Simulation summary

Crystal & Symmetry & System & Theory & Remark & Result & experiment \\
\hline
TiNi4Ga & Cmmm & - & hybrid DFT (HSE06) & - & density of states within about 0.2 eV of the Fermi level 0.556 states/eV per atom & - \\
TaRhRuCu & F-43m & - & WC & - & density of states within about 0.2 eV of the Fermi level 1.083 states/eV per atom; mean Fermi velocity 2.697 10⁵ m/s & - \\
PbWO3 & Pm-3m & - & LDA (VWN) & - & density of states within about 0.2 eV of the Fermi level 0.411 states/eV per atom & - \\
Mo3Ag & Immm & - & r2SCAN+SOC & - & density of states within about 0.2 eV of the Fermi level 0.767 states/eV per atom; mean Fermi velocity 4.107 10⁵ m/s & - \\
LaZrPd2Ge2 & P-3m1 & - & DFT-PBEsol & - & density of states within about 0.2 eV of the Fermi level 0.525 states/eV per atom & - \\
CuPdP & P4/nmm & - & optB86b-vdW & - & density of states within about 0.2 eV of the Fermi level 0.550 states/eV per atom & - \\
CuHf2P3 & P-4m2 & - & WC & - & density of states within about 0.2 eV of the Fermi level 0.343 states/eV per atom & - \\
Zr3In3Al2 & P-62m & lattice fixed to that of Ti3In3Al2 & r2SCAN+SOC & - & density of states within about 0.2 eV of the Fermi level 0.563 states/eV per atom & - \\
LaCo2Ge2 & I4/mmm & - & PBEsol+SOC & - & density of states within about 0.2 eV of the Fermi level 0.896 states/eV per atom & - \\
TaPdSi & P-62m & - & DFT-PBEsol & - & density of states within about 0.2 eV of the Fermi level 0.788 states/eV per atom; shear modulus (Hill average) 105.4 GPa; Young's modulus (Hill average) 272.9 GPa; elastic constant C11 355.1 GPa; elastic constant C12 153.8 GPa; elastic constant C13 169.2 GPa & - \\
Cu3Ni2 & C2/m & - & hybrid DFT (HSE06) & - & density of states within about 0.2 eV of the Fermi level 0.399 states/eV per atom & - \\
Mo2WAl & Fm-3m & lattice fixed to that of Ti2WAl & hybrid DFT (HSE06) & - & density of states within about 0.2 eV of the Fermi level 0.658 states/eV per atom; mean Fermi velocity 4.496 10⁵ m/s & - \\
Sc2S & P63mc & - & DFT (r2SCAN) & - & density of states within about 0.2 eV of the Fermi level 0.920 states/eV per atom & - \\
ScCuPb & F-43m & - & TM & - & density of states within about 0.2 eV of the Fermi level 0.182 states/eV per atom; mean Fermi velocity 4.253 10⁵ m/s & - \\
Nb8In & Fmmm & - & hybrid DFT (HSE06) & - & density of states within about 0.2 eV of the Fermi level 0.754 states/eV per atom & - \\
Mg2AlGeP & P21/m & - & HLE17 & - & density of states within about 0.2 eV of the Fermi level 0.099 states/eV per atom & - \\
TaNi6Tl & P4/mmm & - & HISS & - & density of states within about 0.2 eV of the Fermi level 0.118 states/eV per atom & - \\
VRuCu2 & P4/mmm & - & rSCAN & - & density of states within about 0.2 eV of the Fermi level 0.741 states/eV per atom; mean Fermi velocity 3.125 10⁵ m/s & - \\
ZrGa2Si & P4/mmm & - & MS-B86bl & - & density of states within about 0.2 eV of the Fermi level 0.504 states/eV per atom & - \\
CsCuF5 & Immm & - & vdW-DF & - & density of states within about 0.2 eV of the Fermi level 0.510 states/eV per atom & - \\
SnAu2InSb2 & P-4m2 & - & r2SCAN-L & doubtful & density of states within about 0.2 eV of the Fermi level 0.522 states/eV per atom & - \\
TiTa2Ru3 & P4/mmm & - & r2SCAN+SOC & - & density of states within about 0.2 eV of the Fermi level 0.875 states/eV per atom & - \\
SrAu5 & P6/mmm & - & DFT (r2SCAN) & doubtful & density of states within about 0.2 eV of the Fermi level 0.386 states/eV per atom & - \\
CrPb2 & I4/mmm & - & DFT (LDA) & not the ground state & density of states within about 0.2 eV of the Fermi level 0.725 states/eV per atom; mean Fermi velocity 5.532 10⁵ m/s; spin polarisation near the Fermi level 31.34 %; largest spin moment on one atom 3.795 μB & - \\
V2Co3Ni & Cmmm & at 2.5 GPa & r2SCAN+rVV10 & - & density of states within about 0.2 eV of the Fermi level 1.101 states/eV per atom & - \\
MgTaNi2 & P4/mmm & lattice fixed to that of MgTaRh2 & DFT-PBEsol & - & density of states within about 0.2 eV of the Fermi level 0.725 states/eV per atom; mean Fermi velocity 3.490 10⁵ m/s & - \\
L21 ScCo2Sn & - & at 5 GPa & optB88-vdW+SOC & - & density of states within about 0.2 eV of the Fermi level 0.384 states/eV per atom; largest spin moment on one atom 0.612 μB; largest orbital moment on one atom, in size 0.026 μB & ScCo2Sn (Fm-3m) at ambient pressure: ordered moment = 0.55 μB (for Co, magnetization at 5 K) \\
TaIr2Cu & P4/mmm & - & SCAN & - & density of states within about 0.2 eV of the Fermi level 0.209 states/eV per atom; mean Fermi velocity 5.266 10⁵ m/s & - \\
PdCu2Ga & P4/mmm & - & BLYP & - & density of states within about 0.2 eV of the Fermi level 0.434 states/eV per atom; mean Fermi velocity 6.566 10⁵ m/s & - \\
NiAgCu3 & Imm2 & +1.5% (001) biaxial strain & DFT (r2SCAN) & - & density of states within about 0.2 eV of the Fermi level 0.411 states/eV per atom & - \\
SrPtSb & P-6m2 & - & SCAN & - & density of states within about 0.2 eV of the Fermi level 0.470 states/eV per atom; mean Fermi velocity 6.437 10⁵ m/s & - \\
ScRhGe & P-62m & - & HISS & - & density of states within about 0.2 eV of the Fermi level 0.224 states/eV per atom & - \\